Computed values

PBEsol run on Li7Mg (P-6m2), +0.8% biaxial strain in the (0001) plane (remark: doubtful: the k-mesh, or the interpolation on it, may be too coarse) finished: V/N = 20 Å³/atom
HSE06@PBE run on AlGa5As6 (P31m) finished: theoretical smallest direct gap = 1.358 eV
PBE run on Sb2Te3, two-dimensional crystal finished: E_vac − E_VBM = 4.9 eV
HSE06@PBE run on CdI2-type MgBr2, (0001) plane strained biaxially by -1% finished: theoretical energy band gap = 5.7 eV; vs measured: unstrained MgBr2 (P-3m1): band gap 8.2 eV
SevenNet-l3i5 (machine-learned potential) run on CsKSn2Cl6 (P4/mmm) finished: V/N = 35 Å³/atom
LAK run on alpha-quartz SiO2 (P3221), -1% biaxial strain in the (0001) plane finished: V/N = 12 Å³/atom; vs measured: unstrained SiO2 (P3121): volume 12.58 Å³/atom (diffraction)
PBEsol run on Mg4MnO5 (No. 139), (001) plane strained biaxially by -1% finished: a-axis length = 2.965 Å, lattice constant c = 21.56 Å, density = 4.068 g cm⁻³, ⟨dNN⟩ = 2.096 Å, min. Mn–1NN distance = 2.096 Å, distance from Mn to its farthest first-shell neighbor = 2.233 Å
PBE run on PbCd3Se2Te2 (No. 6), (010) plane strained biaxially by -2.4% finished: theoretical energy band gap = 1.0 eV
HSEsol run on Na4Mn4PAs3 (No. 25), treated as non-magnetic finished: theoretical energy band gap = 0.0 eV
HSE06 run on Pb2HgCl6 (I4/mmm) finished: theoretical smallest direct gap = 3.121 eV
PBEsol run on Au2BC2 (No. 139) (remark: doubtful: it relaxed to a cell whose proportions differ from the given one's by over 8%) finished: ΔHf = 1.3 eV per atom
PBEsol run on CrVO4-type PVO4, -2.4% [100] uniaxial strain (remark: not the ground state) finished: maximum local spin moment = 1.505 μB; vs measured: PVO4 (Cmcm): ordered moment 0.8 μB (for V, at 2 K, by neutron diffraction, on a powder)
PBE run on TiNbFe4 (No. 156) finished: V/N = 13 Å³/atom
LDA run on bcc Ta finished: average DOS within approximately ±0.2 eV of the Fermi level = 1.290 states/eV per atom, ⟨vF⟩ = 6.294 10⁵ m/s, direction-averaged Drude plasma frequency = 9.421 eV, ρ × λ (directional average) = 3.991 10⁻¹⁶ Ω m²; vs measured: plasma energy 7.2 eV (295 K, Drude fit)
RPBE run on GeTi2SnO6 (Fm-3m) finished: theoretical energy band gap = 1.3 eV
PBE run on cubic perovskite SrZrO3 finished: polycrystalline Poisson's ratio ν (Hill average) = 0.255, longitudinal sound velocity vl (polycrystalline) = 7.263 km/s, speed of sound (shear waves, polycrystal) = 4.165 km/s, θD^el = 564.2 K; vs measured: SrZrO3 (Pnma): Poisson's ratio 0.25
r2SCAN+rVV10 run on InGaZnO4 (R3m), -0.8% biaxial strain in the (0001) plane (remark: doubtful) finished: harmonic mean of the directional hole effective masses = 1.182 m_e
PBEsol run on TaWS4, two-dimensional crystal, uniaxially strained in-plane by +1.5%, normal to a shortest lattice vector, remaining dimensions unchanged finished: work function φ = 5.9 eV
PBE run on BeCd2HgTe4 (No. 6) finished: electron band mass = 0.06 m_e
PBE run on Ba3Mg2Bi3 (No. 115), external pressure of 4.5 GPa finished: V/N = 33 Å³/atom
PET-OMAD-S (machine-learned potential) run on Ga3PAs2 (I-4m2) finished: elastic stiffness c44 = 50.11 GPa, polycrystalline Poisson's ratio ν (Hill average) = 0.263, Vickers hardness HV from an empirical formula = 5.807 GPa, longitudinal sound velocity vl (polycrystalline) = 4.917 km/s, speed of sound (shear waves, polycrystal) = 2.787 km/s, θD^el = 330.3 K
PET-OMat-S (machine-learned potential) run on RbRu2O6 (No. 227) finished: V/N = 15 Å³/atom
r2SCAN run on α-Sn (Fd-3m) finished: V/N = 35 Å³/atom; vs measured: volume 34.19 Å³/atom (diffraction)
PBEsol run on Cd5Ga3 (Pmmm), +2% biaxial strain in the (010) plane finished: V/N = 21 Å³/atom